Q: What does HSE give for Cu6FeO8 [Fm-3m]?
A: The computed electronic band gap is 0.75 eV.

Task: estimate the HSE result for ordered Mg0.5Zn0.5O [I-42d].
Answer: computed electronic band gap 3.75 eV
Experiment gives Mg0.5Zn0.5O (alloy, P63mc) a band gap of 4.5 eV (film).

Q: What does r²SCAN+rVV10 give for La4BiAs2Se [P2/m]?
A: The computed electronic band gap is 0.00 eV.

Q: What does r²SCAN+rVV10 give for La8P3Se4F [R-3m]?
A: The computed electronic band gap is 0.00 eV.

Q: What does HSE give for BaPd2AsP [I4/mmm]?
A: The computed electronic band gap is 0.00 eV.

Task: estimate the r²SCAN+U result for V3O4F2 [P-1].
Answer: computed electronic band gap 0.00 eV

Q: What does HSE give for Na2TlPuO6 [P21/c]?
A: The computed electronic band gap is 2.68 eV.

Task: estimate the HSE result for MgZnSn [P63mc].
Answer: computed electronic band gap 0.00 eV